With sX-LDA, we obtain for L12 Pt3Ga (Pm-3m) a volume of 14 Å^3/atom. When Pt3Ga (P4/mbm) is measured, the volume is 14.76 Å³/atom (diffraction).
With HISS, we obtain for Rb2CrCl4 (I4/mmm) a volume of 30 Å^3/atom. In experiments on it, the volume is 29.78 Å³/atom (diffraction).
Calculations on KNa2P (Pmmn) with PET-OMAD-S (machine-learned potential) yield a Hill-averaged shear modulus G_H of 10.77 GPa, a Hill-averaged Young's modulus of 26.90 GPa, a polycrystalline Poisson's ratio ν (Hill average) of 0.249, a v_L (polycrystal) of 4.299 km s⁻¹, a v_t (polycrystal) of 2.486 km s⁻¹ and a θ_D from the mean sound velocity of 271.7 K.
With HSE06, we obtain for C49 HfSi2 (under biaxial strain of +1.5% in the (010) plane, other dimensions fixed) a D(E) averaged from about 0.2 eV below to about 0.2 eV above E_F of 0.253 states/eV per atom, an energy relative to the unstrained structure of 8.313 meV per atom and a mean biaxial stress (tension positive) of 5.236 GPa.
With r2SCAN, we obtain for scheelite-type YVO4 ((100) plane strained biaxially by -2%) a lowest q = 0 optical phonon frequency ν_opt (minus sign if imaginary) of 154.4 cm⁻¹, an average electronic part of the relative permittivity of 4.666 and a long-wavelength refractive index n_∞ averaged over polarisation directions of 2.160. As measured, unstrained YVO4 (tetragonal, I41/amd) has a refractive index of 2.1 (single crystal, average index).
Calculations on Ti2VMoN2 (Imm2) with PBEsol yield a lowest q = 0 optical phonon frequency ν_opt (minus sign if imaginary) of 157.3 cm⁻¹.
With r2SCAN, we obtain for Mn2AlGe (I4mm) (+1% uniaxial strain along [110]) (remark: without LO-TO splitting) an ω_max(Γ) of 437 cm⁻¹.
Calculations on Li2YSbTe3Se (Pm) with PET-OMAD-S (machine-learned potential) yield a volume of 26 Å^3/atom.
Calculations on TaW2Ti (Pm) with r2SCAN+SOC yield a formation energy from the elements of 0.0 eV/atom.
Calculations on CaLaAgCu (F-43m) with PBEsol yield an elastic constant C44 of 25.75 GPa, a polycrystalline Poisson's ratio ν (Hill average) of 0.314, a v_L (polycrystal) of 3.705 km s⁻¹, a v_t (polycrystal) of 1.931 km s⁻¹ and a θ_D from the mean sound velocity of 223.6 K.
Calculations on LiZrNO (Pmmn) with r2SCAN+D3(BJ) yield a volume of 11 Å^3/atom.
Calculations on RbScO2 (P63/mmc) (-2% uniaxial strain along [1-100]) with MS0 yield a volume of 15 Å^3/atom. In the lab, unstrained RbScO2 (P63/mmc) shows a volume of 14.63 Å³/atom (diffraction).
With PBEsol, we obtain for TlZnF3 (Pm-3m) a polycrystalline Poisson's ratio ν (Hill average) of 0.333, a v_L (polycrystal) of 4.029 km s⁻¹, a v_t (polycrystal) of 2.018 km s⁻¹ and a θ_D from the mean sound velocity of 280.0 K.
Calculations on Au4Cu2Ga (I4/mmm) with r2SCAN+D3(BJ) yield a D(E) averaged from about 0.2 eV below to about 0.2 eV above E_F of 0.277 states/eV per atom.
Calculations on NbIr (P4/mmm) (-1.5% uniaxial strain along [100], other dimensions held) with PBEsol yield a D(E) averaged from about 0.2 eV below to about 0.2 eV above E_F of 0.809 states/eV per atom, a mean magnitude of the group velocity on the Fermi surface of 6.274 10⁵ m/s, an energy relative to the unstrained structure of 6.092 meV per atom and a σ_uniaxial (tensile > 0) of -7.659 GPa.
Calculations on SnGe4C (Imm2) (under 3 GPa pressure) with r2SCAN yield a lowest q = 0 optical phonon frequency ν_opt (minus sign if imaginary) of 55.49 cm⁻¹.
Calculations on Cu3Sn4 (C2/m) with r2SCAN yield a θ_D from the mean sound velocity of 230.2 K.
Calculations on LiFeHf2O6 (R3) with PBEsol (remark: without LO-TO splitting) yield an ω_max(Γ) of 691 cm⁻¹.
Calculations on Zr3C2 (R-3m) (constrained to the Ta3C2 lattice) with HISS+SOC yield a D(E) averaged from about 0.2 eV below to about 0.2 eV above E_F of 0.260 states/eV per atom.
With PET-OMat-S+D3(BJ) (machine-learned potential), we obtain for NaO (C2/m) a volume of 14 Å^3/atom. As measured, NaO (P-62m) has a volume of 12.48 Å³/atom (diffraction).
Calculations on HfSc5Ru4Ga2 (I4/mmm) with PBEsol yield a formation energy from the elements of -0.7 eV/atom.
Calculations on SnCu (Cmcm) with PBEsol yield a formation energy from the elements of 0.0 eV/atom.
With r2SCAN, we obtain for Cs3NaW2O8 (P-3m1) (remark: doubtful) a hole conductivity effective mass (directional harmonic mean) of 4.168 m_e.
With RPA@r2SCAN, we obtain for D022 MoNi3 a formation energy from the elements of 0.0 eV/atom.